Calculated properties

ordered BeS$_{0.5}$Se$_{0.5}$ (space group I-42d), -2% biaxial strain in the (100) plane; DFT-HSE06; theoretical band gap: 3.5 eV
CdSnCl$_{6}$ (space group R-3), on the lattice of CdRhCl6; DFT-HSE06; theoretical band gap: 3.5 eV
SnTe2 (space group R-3m), at 2 GPa; vdW-DF2; theoretical band gap: 0.0 eV
ordered Al$_{0.5}$Ga$_{0.5}$Te (space group Cm), +3% biaxial strain in the (001) plane; DD-r2SCANH; theoretical band gap: 1.4 eV
C$_{8}$H$_{4}$I$_{2}$O$_{2}$ (space group C2/c); HSE06+D3(BJ); theoretical band gap: 4.4 eV
CaZnSSe (space group P6$_{3}$mc); DFT-r2SCAN; theoretical band gap: 2.1 eV
AlGaN2 (space group P3m1), +2.4% uniaxial strain along [0001]; HSE06@PBE; theoretical band gap: 4.0 eV
MgGeIn2O5 (space group P3m1), on the lattice of CdGeIn2O5; r2SCAN+rVV10; theoretical band gap: 1.1 eV
HgMg4Se2Te3 (space group R3m); PBE0; theoretical band gap: 2.2 eV
cubic ScPb$_{2}$TaO$_{6}$; DFT-HSE06; theoretical band gap: 3.7 eV
NaLaAg2Cl6 (space group R3), at 6 GPa; GW (G0W0@HSE06); theoretical band gap: 5.1 eV
SO2Cl2 (space group Fdd2), at 1 GPa; ωB97X; theoretical band gap: 11.2 eV
C$_{4}$H$_{10}$Se (space group P1), +1.5% biaxial strain in the (010) plane; HSE06+D3; theoretical band gap: 4.8 eV
Si$_{6}$CSn$_{4}$Ge (space group P1), -1.5% biaxial strain in the (010) plane, other dimensions held; DFT-r2SCAN (remark: doubtful: the gap is so narrow that the bands may be crossed or inverted); theoretical band gap: 0.0 eV
V$_{2}$Au (space group C2/m), +1% biaxial strain in the (100) plane, other dimensions held; HISS; theoretical band gap: 0.0 eV
Rb2YBiS4 (space group P2/m); PBE0; theoretical band gap: 3.4 eV
PbS (space group I4/mmm); DFT-HSE06; theoretical band gap: 1.2 eV [lab value: PbS (Fm-3m): band gap 0.41 eV (powder, diffuse reflectance)]
C$_{12}$H$_{9}$NOS$_{2}$ (space group P2$_{1}$/c), at 2 GPa; r2SCAN+D3(BJ); theoretical band gap: 2.6 eV
C$_{2}$N$_{2}$ (space group Pbca); GW (G0W0@r2SCAN); theoretical band gap: 9.0 eV
Ti$_{2}$CoPd$_{2}$Si$_{4}$ (space group P-3m1), +1.6% uniaxial strain along [11-20], other dimensions held; v2-sregTM; theoretical band gap: 0.0 eV
In$_{6}$P$_{3}$AsSb$_{2}$ (space group P3m1); r2SCANh (remark: doubtful: the run may have ended in a false, metastable or unconverged electronic or spin state); theoretical band gap: 0.2 eV
Ca$_{2}$GeSe$_{4}$ (space group Cmmm); DFT-PBEsol; theoretical band gap: 0.0 eV
PrSCl (space group P4/nmm), +2.4% shear strain between [110] and [001]; DFT-HSE06; theoretical band gap: 1.7 eV
TiMo3Se2Te6 (space group P3m1); N12; theoretical band gap: 0.0 eV
Ca$_{2}$BiSbO$_{6}$ (space group R-3); DFT-HSE06; theoretical band gap: 3.7 eV
ZrTi5C4 (space group P3m1); vdW-DF-C09; theoretical band gap: 0.0 eV
NaAg$_{3}$HfTe$_{4}$ (space group P-43m); DFT (LDA); theoretical band gap: 1.5 eV
3R-CuGaO$_{2}$, +1.5% uniaxial strain along [11-20]; PBE0; theoretical band gap: 3.1 eV [lab value: unstrained CuGaO2 (R-3m): band gap 2.55 eV (powder, optical absorption)]
Sr$_{4}$Bi$_{3}$SbO$_{14}$ (space group C2/m); DFT-PBEsol; theoretical band gap: 0.3 eV
Ba$_{2}$ScBiO$_{6}$ (space group R-3), on the lattice of Pb2ScBiO6; DFT-PBEsol; theoretical band gap: 2.1 eV
SrTlO$_{6}$Br (space group P312), on the lattice of SrTlO6I; MS2; theoretical band gap: 1.2 eV
Sc$_{2}$MoO$_{6}$ (space group I-42m); B3PW91; theoretical band gap: 4.8 eV